Calculated properties

Lu2IBr5 (P4322) was studied in r2SCAN, where its shear modulus equals 3 GPa and its Young's modulus equals 7 GPa.

Within the Hubbard-I limit (on PBEsol, with multiplets scaled to measurement), orthorhombic B3 Be1 C2 Tm2 (No. 26) is found to have a f ion's valence in the Hubbard-I limit of 3 and an energy to bring an electron from the filled bands into the f shell, in the Hubbard-I limit of 2.6 eV.

Within r2SCAN, averaged at 300 K, over all directions, monoclinic ordered ZnSn0.5Si0.5N2 (No. 7) is found to have a mean hole mass of 1.13 mₑ.

Within r2SCAN, ZnSn2TeO8 (C2/m) is found to have a volume of 11.7 Å³/atom.

monoclinic Al2 B2 Ge1 O12 Zr2 (No. 5) (temperature: 300) was studied in Boltzmann equation in the hybrid HSE06, where its mean lattice thermal conductivity at 300 K by the Boltzmann equation in HSE06 equals 8.96 W/(m K), its lattice thermal conductivity in HSE06 at 300 K in the worst direction equals 8.20 W/(m K), its ratio of the best direction's lattice thermal conductivity to the worst's at 300 K by the Boltzmann equation in HSE06 equals 1.19, its mean width of the phonons, as a share of their frequency, at 300 K by the Boltzmann equation in HSE06 equals 1.25 % and its share of the lattice thermal conductivity that is tunnelling between modes at 300 K by the Boltzmann equation in HSE06 equals 5.30 %.

Within r2SCAN+rVV10, trigonal ordered WBSe2.75S0.25 (No. 164) is found to have an energy of formation of -0.47 eV/atom.

AlSiP (Pmn21) was studied in HSE06 (remark: or more), where its hole mass in HSE06, in the heaviest direction equals 50 mₑ.

cubic Laves phase UMn2 was studied in r2SCAN, where its bulk modulus equals 68 GPa.

Pd2ZrS4 (I41/a) was studied in r2SCAN, where its volume equals 18.1 Å³/atom.

Within r2SCAN, LiSn4 (P-6m2) is found to have a density of 6.37 g/cm³, an energy above competing phases of 139 meV/atom, a cohesive energy of 2.92 eV/atom and a states at Fermi level of 0.48 per eV per atom.

Within r2SCAN+rVV10, tetragonal As4 Ga2 Hg1 Si1 (No. 121) is found to have a shear modulus of 42 GPa and a Young's modulus of 105 GPa.

monoclinic O4 Ti3 (No. 14) was studied in r2SCAN+U, where its energy of formation equals -2.96 eV/atom.